Computed values

TaW3S7Se in P3m1, No. 156 by optB86b-vdW → DOS within ~0.4 eV of E_F 0.177 states/eV per atom
VSnSe4 in P2/m, No. 10, -4.5% [010] uniaxial strain, lateral dimensions fixed by DFT-LDA → DOS within ~0.4 eV of E_F 0.537 states/eV per atom, largest single-site spin moment (m_max) 0.775 μB
wurtzite HgS by PET-OMAD-S (machine-learned potential) (remark: doubtful: it includes the strain energy of another functional's geometry) → energy difference ΔE with respect to the Cmcm phase -206.5 meV/atom
SnGeSiN4 in Pm, +1% biaxial strain in the (001) plane by GGA-PBE → conduction-band effective mass 0.26 m_e
YSc3AlN5 in Cm, No. 8, +1% (010) biaxial strain by GGA-PBEsol → average volume per atom 11.5 Å3/atom
Al3NP2 in P3m1, -1.5% biaxial strain in the (0001) plane by r2SCAN meta-GGA → lowest zone-center optical phonon frequency (negative if imaginary) 97.68 1/cm
CrPd3 in R-3m, No. 166 by PET-OMat-S (machine-learned potential) (remark: not the ground state) → ΔE_f 0.03 eV per atom
CaPrMn2O6 in Pmn21, No. 31 by PBE+U → average volume per atom 11.6 Å3/atom
gamma-CuTi-type ZrAg by PET-OMat-S (machine-learned potential) → average volume per atom 20.3 Å3/atom; vs measured: volume 19.85 Å³/atom (diffraction)
Zr3W3Bi2 in R32, No. 155 by GGA-PBE → ΔE_f 0.28 eV per atom
RhCo4 in I4/mmm, No. 139 by GGA-PBEsol → calculated band gap 0.00 eV
ordered Ge0.875Si0.125 in P3m1, No. 156, +3% (0001) biaxial strain by GFN1-xTB (tight binding) → lowest zone-center optical phonon frequency (negative if imaginary) 43.27 1/cm
Ta6NiZn in Pm-3 by PET-OMat-S (machine-learned potential) → ΔE_f -0.02 eV per atom
AuAgMg2 in P4/mmm, No. 123 by MACE-MPA-0 (machine-learned potential) → ΔE_f -0.44 eV per atom
AgSbF2Br2 in P4mm, No. 99, +0.5% (001) biaxial strain by DFT-LDA (remark: doubtful: it relaxed to a cell whose proportions differ from the given one's by over 8%) → average volume per atom 18.2 Å3/atom
Pb4Zr2Sb2O13 in Imm2 by GLLB-SC → calculated band gap 3.35 eV
ordered Si0.875Ge0.125 in P-43m, No. 215, +1.2% (001) biaxial strain by PET-MAD-S 1.6 (machine-learned potential) → E(ε) − E(0) 2.722 meV/atom, direction-averaged in-plane stress σ_ip (positive for tension) 1.723 GPa
CaZrNP in R3m, No. 160 by DFT-LDA → calculated band gap 0.00 eV
zinc-blende GaN in F-43m, -1.2% biaxial strain in the (001) plane by DFT-LDA → calculated smallest direct gap 2.052 eV; vs measured: unstrained GaN (F-43m): band gap 3.28 eV
ordered Hf0.25Zr0.5Ti0.25O2 in C222, No. 21, +2.4% (001) biaxial strain by SevenNet-0 (machine-learned potential) → E(ε) − E(0) 8.718 meV/atom, direction-averaged in-plane stress σ_ip (positive for tension) 4.200 GPa
Cd5ZnP2BiAs in Amm2 by LDA (VWN) → DOS within ~0.2 eV of E_F 0.111 states/eV per atom
Si3Ge2Sn in Imm2, No. 44 by GGA-PBEsol → a 4.030 Å, b-axis length 4.030 Å, c 17.11 Å, crystal density 4.162 g/cm³, mean distance to the closest neighbouring atom 2.435 Å, min. Si–1NN distance 2.390 Å
V12AlSn3 in Pmmm, No. 47, external pressure of 5 GPa by r2SCAN meta-GGA → a 4.871 Å, b-axis length 4.887 Å, c 9.637 Å, crystal density 7.199 g/cm³, mean distance to the closest neighbouring atom 2.456 Å, min. V–1NN distance 2.246 Å
LaCu2InO4 in C2/m, No. 12, +2% (001) biaxial strain by GGA-PBE (remark: without LO-TO splitting) → maximum zone-center phonon frequency (no LO-TO splitting) 601 1/cm